Calculated properties

Task: estimate the MEAM (force field) result for the Mn-Fe compound MnFe3 (space group P2/m).
Answer: volume 11.9 Å³ per atom

Task: estimate the PBEsol result for the Cd-Pt-Au compound Cd3PtAu2 (space group P4/mmm).
Answer: lowest zone-centre optic mode frequency (negative when imaginary) 47.26 1/cm

Q: What does r2SCAN give for AlB2-type VB2 (space group P6/mmm) (-2.4% biaxial strain in the (0001) plane) (remark: without LO-TO splitting)?
A: The maximum zone-center phonon frequency (no LO-TO splitting) is 1034 1/cm.

Q: What does HSE06+D3 give for elemental fluorine (F) (space group R-3m) (under 6 GPa pressure) (remark: doubtful: two programs disagree under rVV10)?
A: The volume is 11.3 Å³ per atom.

Task: estimate the LDA result for the Nb-Ru compound NbRu7 (space group Fm-3m).
Answer: theoretical Eg 0.00 eV

Q: What does PET-OMat-S (machine-learned potential) give for the vanadium tin sulfide VSnS4 (space group I-4)?
A: The volume is 28.4 Å³ per atom.

Task: estimate the HSE06 result for V5Se2S2 (space group C2/m) (+2.4% isotropic strain within the (001) plane).
Answer: theoretical Eg 0.00 eV

Task: estimate the r2SCAN+D4 result for GaBN2 (space group P-6m2) (under 2 GPa pressure).
Answer: theoretical direct gap Eg,dir 2.169 eV

Q: What does RPA@r2SCAN give for SbBPAs (space group R3m)?
A: The ΔEf is -0.02 eV per atom.

Task: estimate the LDA result for Ni6Au2SnPb11 (space group Pm) (remark: doubtful: it includes the strain energy of another functional's geometry).
Answer: ΔEf 0.14 eV per atom

Q: What does PBEsol give for the Ru-Co-Ag compound Ru2Co2Ag (space group I4mm) (in the unit cell of Ru2Co2Cu)?
A: The bulk elastic modulus is 352 GPa.

Task: estimate the PBEsol result for the Li-Sn compound Li8Sn (space group I4/mmm).
Answer: N(E) within ~0.2 eV of EF 0.372 states/eV per atom

Task: estimate the r2SCAN+D3(BJ) result for Xe (space group Fm-3m) (at 8 GPa).
Answer: electron effective mass m* 0.41 mₑ

Q: What does PBEsol give for PdNbSe (space group P213)?
A: The ΔEf is -0.16 eV per atom.

As measured, CO2 (Pa-3) has a bulk modulus of 8 GPa (from measured speeds of sound).
Task: estimate the PET-MAD-S 1.6+D3(BJ) (machine-learned potential) result for carbon dioxide (CO2) (space group P42/mnm).
Answer: bulk elastic modulus 10 GPa

Q: What does PBEsol give for Sc2ZrNiCu2Ga3 (space group Cm)?
A: The N(E) within ~0.4 eV of EF is 0.518 states/eV per atom and the energy relative to the Amm2 ordering is -0.776 meV atom⁻¹.

Task: estimate the HSE12s result for the Ta-Nb-Mo compound Ta2NbMo6 (space group C2/m).
Answer: N(E) within ~0.2 eV of EF 0.412 states/eV per atom

Task: estimate the rVV10 result for the niobium manganese telluride NbMn2Te6 (space group C2/m).
Answer: volume 26.6 Å³ per atom

As measured, BiF3 (cubic, Fm-3m) has a refractive index of 1.74 (at 589 nm).
Q: What does r2SCAN+rVV10 give for bismuth(III) fluoride (BiF3) (space group Cmcm)?
A: The strong-absorption edge at α = 10 × 10⁴ cm⁻¹ is 5.837 eV, the optical reflectivity at a wavelength of 589 nm is 9.319 %, the index of refraction n for 589 nm light is 1.879, the extinction coefficient k at 589 nm is 0.000, the index of refraction n for 193 nm light is 3.062 and the extinction coefficient k at 193 nm is 0.962.

Task: estimate the HSE06 result for Sr2GeO2Te2 (space group C2/m) (under 3 GPa pressure).
Answer: theoretical direct gap Eg,dir 1.516 eV

Q: What does HSE06+D3(BJ) give for C20H8Cl4N2 (space group P21/c) (under 3 GPa pressure)?
A: The theoretical direct gap Eg,dir is 0.817 eV.

Q: What does r2SCAN give for MgTlAlTe4 (space group I-4)?
A: The Debye temperature from elastic constants is 168.2 K.

Q: What does PET-OMat-S (machine-learned potential) give for the Fe-Zn-Ga compound Fe2ZnGa (space group I4/mmm)?
A: The volume is 12.9 Å³ per atom.

Q: What does PBEsol give for the yttrium iron cobalt germanide Y2FeCoGe4 (space group C2) (C2-ordered)?
A: The ΔEf is -0.64 eV per atom.

Q: What does r2SCAN give for strontium yttrium ruthenate (Sr2YRuO6) (space group P4/mmm)?
A: The ΔEf is -2.53 eV per atom.

Q: What does PBEsol give for the W-Mn-Pt-Ni compound W2MnPtNi2 (space group P4mm) (-1.6% isotropic strain within the (100) plane)?
A: The c-axis length is 11.05 Å, the crystal density is 15.78 g/cc, the average nearest-neighbor distance is 2.588 Å, the minimum first-shell coordination distance d_min of Ni is 2.572 Å, the maximum first-shell bond length around nickel is 2.683 Å and the ε⊥ (normal to the (100) plane) is 1.217 %.

Task: estimate the PBEsol result for CuCNS (space group P63mc) (ε_[11-20] = -3%, uniaxial).
Answer: electron effective mass m* 0.76 mₑ

Task: estimate the PET-OMat-S (machine-learned potential) result for the Pd-Pt-Cu compound Pd2PtCu5 (space group Cmmm).
Answer: ΔEf -0.12 eV per atom

Task: estimate the LDA result for GaBr2I (space group C2/m) (in the unit cell of ScBr2I).
Answer: electron effective mass m* 0.35 mₑ

Experimentally, unstrained Ca2Nb2O7 (phase not stated) has a band gap of 4.3 eV (powder).
Q: What does HSE06 give for Ca2Nb2O7 (space group C2/m) (+2% biaxial strain in the (001) plane, other dimensions held)?
A: The theoretical Eg is 5.58 eV.

Q: What does r2SCAN give for HfTe3Se (space group Ama2)?
A: The ΔEf is -0.64 eV per atom.

Task: estimate the r2SCAN result for the copper scandium indium oxide Cu2ScInO4 (space group R-3m).
Answer: electron effective mass m* 0.64 mₑ